Simulation summary

FeIr6Cu [P4/mmm] (-2.4% uniaxial strain along [110]) was studied in rVV10, where its total magnetic moment per atom equals 0.36 μ_B/atom.
Within GGA-PBEsol, CoB<sub>2</sub>SnO<sub>6</sub> [R-3] is found to have a total magnetic moment per atom of 0.30 μ_B/atom. When it is measured, the saturation moment per atom is 0.213 μB (powder, in a saturating field, 1.8 K, saturation magnetization in fields up to 14 T).
Within r²SCAN, Pt5PdCo6 [Immm] (+1.6% biaxial strain in the (001) plane) is found to have a total magnetic moment per atom of 1.22 μ_B/atom.
HgCr<sub>2</sub>O<sub>4</sub> [I4<sub>1</sub>/amd] (-3% biaxial strain in the (100) plane) was studied in HISS, where its total magnetic moment per atom equals 0.00 μ_B/atom.
Within WC, MgCo<sub>2</sub> [Fd-3m] (spins up-up-down-down) is found to have a total magnetic moment per atom of 0.00 μ_B/atom.
Within DFT-LDA, Mn<sub>2</sub>Ga<sub>2</sub>Si [P-3m1] (-3% biaxial strain in the (0001) plane, other dimensions held) is found to have a total magnetic moment per atom of 0.48 μ_B/atom.
Within BEEF-vdW, WCo<sub>4</sub>Al<sub>5</sub> [P4/mmm] is found to have a total magnetic moment per atom of 0.08 μ_B/atom.
Ru<sub>3</sub>Co<sub>4</sub>Sn<sub>2</sub> [P-3m1] (on the lattice of Fe3Co4Sn2) was studied in r²SCAN, where its total magnetic moment per atom equals 0.61 μ_B/atom.